Simulation summary

- As4Al2NSb5 (space group Pm): r2SCAN density of states within about 0.4 eV of the Fermi level 0.242 states/eV per atom
- M-type LuTaO4, biaxially strained by +1% in the (001) plane, cell otherwise fixed: HSE06 theoretical band gap 5.7 eV
- Mo2Re2S7Se (space group P3m1), at 2 gigapascals: r²SCAN+rVV10 theoretical band gap 0.0 eV
- NOClF4 (space group I4cm): r²SCAN+D3(BJ) volume 14 Å³ per atom
- B5N4Sb (space group Imm2): r2SCAN density of states within about 0.2 eV of the Fermi level 0.149 states/eV per atom
- Ti3NbZn8 (space group P3m1): PET-OMat-S (machine-learned potential) volume 15 Å³ per atom
- MgZn7O8 (space group Cm): PBEsol hole mass (harmonic mean over directions) 0.537 m_e
- Cu6Sn (space group R-3m): HSE06 bulk modulus 115 GPa
- LaLu2O4 (space group Cmcm): SevenNet-0 (machine-learned potential) volume 14 Å³ per atom
- TaNbO4 (space group Pmn2_1): WC density of states within about 0.4 eV of the Fermi level 0.440 states/eV per atom
- Ge2Ga2S5 (space group P-3m1), biaxial ε_∥ = -3.6%, (0001) plane: HSE06 density of states within about 0.2 eV of the Fermi level 0.094 states/eV per atom
- K2CdTiO4 (space group I-4), [001]–[110] shear strain: +2.25%: vdW-DF-C09 (remark: doubtful) hole mass (harmonic mean over directions) 5.451 m_e
- VCrPt14 (space group Imm2): PBEsol formation energy -0.1 eV per atom
- SrSbS4 (space group P-1), biaxial ε_∥ = +3%, (001) plane: r²SCANh theoretical band gap 1.9 eV
- Nb5In3 (space group Cmmm), on the lattice of Hf5In3: r2SCAN density of states within about 0.2 eV of the Fermi level 0.832 states/eV per atom
- Ga2TeSe (space group Ima2), biaxially strained by +3% in the (001) plane, cell otherwise fixed: rMS-RPBEl mean in-plane stress, positive in tension 1.821 GPa
- CsNa4Cl5 (space group Immm): PET-OMAD-S+D3(BJ) (machine-learned potential) volume 25 Å³ per atom
- GeSiC3 (space group Imm2), at 7.5 gigapascals: r2SCAN lattice constant a 2.771 Å, lattice constant b 15.98 Å, lattice constant c 4.353 Å, density 4.712 g/cm³, mean distance to the nearest neighbour 1.720 Å, shortest distance from Si to its first shell of neighbours 1.825 Å
- HfB12 (space group Fm-3m): LAK theoretical band gap 0.0 eV
- BaCaPb (space group Pnma), biaxial ε_∥ = -0.5%, (100) plane: r2SCAN lattice constant a 8.980 Å, lattice constant b 5.329 Å, lattice constant c 9.693 Å, density 5.507 g/cm³, mean distance to the nearest neighbour 3.384 Å, shortest distance from Ca to its first shell of neighbours 3.267 Å
- C18H8N4O2 (space group C2/m): r²SCAN+D4 (remark: doubtful) hole mass (harmonic mean over directions) 1.951 m_e
- Nd2Ru2Al2C (space group C2/m): PET-OMat-S (machine-learned potential) shear modulus (Hill average) 40.82 GPa, Young's modulus (Hill average) 106.6 GPa, Poisson's ratio (Hill average) 0.306, longitudinal speed of sound in a polycrystal 4.636 km/s, transverse speed of sound in a polycrystal 2.452 km/s, elastic Debye temperature 303.4 K
- Pd3Zn (space group Cmmm): PBEsol bulk modulus 186 GPa
- IrNi4 (space group Immm): PBEsol net magnetic moment 0.3 μB per atom
- Cd2ScPd3 (space group P4/mmm): M06-SX theoretical band gap 0.0 eV
- Ag2HgSnSTe3 (space group Cm), biaxial ε_∥ = +1.6%, (010) plane: PBEsol0 theoretical band gap 1.0 eV
- GeS2 (space group Ibam): r²SCANh theoretical band gap 2.9 eV [experimental value: GeS2 (phase not stated): band gap 3.4 eV]
- HfCrNb2C4 (space group C2/m), antiferromagnetic order between adjacent (001) planes: PBEsol net magnetic moment 0.0 μB per atom
- C12H4I4O2S4 (space group P-1), at 1.5 gigapascals: PET-MAD-S 1.6+D3(BJ) (machine-learned potential) volume 16 Å³ per atom [experimental value: C12H4I4O2S4 (P-1) at ambient pressure: volume 17.76 Å³/atom (300 K, diffraction)]
- HfSnPt2Se8 (space group P2/m): HSE06@PBE theoretical smallest direct gap 1.378 eV
- Rh7Sn3 (space group C2/m), at 6 gigapascals: r2SCAN theoretical band gap 0.0 eV
- C20H13Br2As (space group P-1): CAM-B3LYP theoretical band gap 6.7 eV